First-principles data

1. ordered BeTe$_{0.75}$Se$_{0.25}$ (I$\bar{4}$2m), temperature: 300: Boltzmann equation in r²SCAN mean lattice thermal conductivity at 300 K by the Boltzmann equation in r2SCAN 39.66 W/(m K), lattice thermal conductivity in its worst direction at 300 K by the Boltzmann equation in r2SCAN 39.13 W/(m K), ratio of the best direction's lattice thermal conductivity to the worst's at 300 K by the Boltzmann equation in r2SCAN 1.02, mean width of the phonons, as a share of their frequency, in r2SCAN at 300 K 0.3 %
2. tetragonal Fe2ErGe2 (I4/mmm, #139): r2SCAN (remark: 4f levels left out) calculated band gap 0.0 eV; vs lab value: band gap 0 eV (metallic, no gap)